Calculated properties

[HSE06 hybrid DFT] NbRh3 (P63/mmc): calculated band gap = 0.0 eV
[r2SCAN0] monoclinic WAlO4 (C2/m), +2.4% equibiaxial strain in (001): calculated band gap = 3.2 eV
[DFT (PBEsol)] cubic Zr3TiO8 (P-43m), at p = 2.5 GPa: calculated band gap = 3.4 eV
[HSEsol] rhombohedral Al4As3Sb (R3m): calculated band gap = 1.2 eV
[DFT-LDA] orthorhombic FeMnPtAu5 (Pmm2): calculated band gap = 0.0 eV
[DFT (PBEsol)] orthorhombic La4NbSe2S (Fmmm): calculated band gap = 0.0 eV
[DFT-LDA] tetragonal ZrTaRu2 (P4/mmm): calculated band gap = 0.0 eV
[MN15-L] orthorhombic Ba2HfOS3 (Immm), under biaxial strain of +1% in the (001) plane, other dimensions fixed: calculated band gap = 2.2 eV
[HISS] cubic Nb3Pd (Pm-3n): calculated band gap = 0.0 eV
[r2SCAN meta-GGA] La2NiO4 (I4/mmm), +2% biaxial strain in the (001) plane: calculated band gap = 0.2 eV [measured: unstrained La2NiO4 (K2NiF4 type, I4/mmm): band gap = 4.0 eV]
[HSE06 hybrid DFT] hexagonal HfTe (P-6m2): calculated band gap = 0.0 eV
[HSE06 hybrid DFT] orthorhombic Co5Ni3Ru2 (Amm2): calculated band gap = 0.0 eV
[DFT (PBEsol)] SrCa2Te3 (C2/m), Immm order: calculated band gap = 1.4 eV
[HSE06@PBE] Li2SiO3 (Cmc21), +2.4% uniaxial strain along [010]: calculated band gap = 7.0 eV
[HLE17] monoclinic C3H9ClSn (P21/m): calculated band gap = 5.5 eV
[DFT (PBEsol)] orthorhombic Ni2CuIn5 (Imm2), at p = 4 GPa: calculated band gap = 0.0 eV
[DFT (PBEsol)] Au2SiSe3 (Cmc21): calculated band gap = 0.8 eV
[HSE06 hybrid DFT] trigonal In2ZrBr6 (P-31m), at p = 3 GPa: calculated band gap = 1.5 eV
[r2SCAN meta-GGA] tetragonal Zr3Au5 (P4/mmm): calculated band gap = 0.0 eV
[r2SCAN meta-GGA] monoclinic LaInTeSe (Pm), in the LaAlTeSe lattice (remark: doubtful: a control may not isolate what it is meant to, or may not be quite as described): calculated band gap = 0.4 eV
[DD-r2SCANH] rhombohedral Li7TaO6 (R3): calculated band gap = 7.6 eV
[HSEsol] trigonal Hg2Mg4SeTe5 (P3m1): calculated band gap = 0.9 eV
[mBJ] orthorhombic Al4AsSb3 (Fmm2): calculated band gap = 1.7 eV
[HSE06 hybrid DFT] trigonal barium aluminosilicate (BaAl2Si2O8) (P-3): calculated band gap = 6.7 eV
[HSE06 hybrid DFT] tetragonal CuAlSnSe4 (I-4): calculated band gap = 1.8 eV [measured: CuAlSnSe4 (tetragonal): band gap = 1.9 eV]
[PBE0] trigonal ZnHgSeTe (P3m1): calculated band gap = 0.8 eV
[r2SCAN meta-GGA] orthorhombic Al3In2N5 (Immm): calculated band gap = 2.6 eV
[DFT-LDA] trigonal In3BN2P2 (P3m1), -2.4% equibiaxial strain in (0001): calculated band gap = 0.0 eV
[DFT-LDA] tetragonal MgMnCu2N (P4/mmm) (remark: not the ground state): calculated band gap = 0.0 eV
[HSE06 hybrid DFT] PbFCl-type lanthanum fluorosulfide: calculated band gap = 2.2 eV [measured: band gap = 2.71 eV (powder, diffuse reflectance)]
[DFT-LDA] monoclinic C2H2Cl4 (P21/c), at p = 2 GPa: calculated band gap = 4.7 eV
[DFT-LDA] rhombohedral WRu4NiAl2 (R-3m), +2.4% equibiaxial strain in (10-10): calculated band gap = 0.0 eV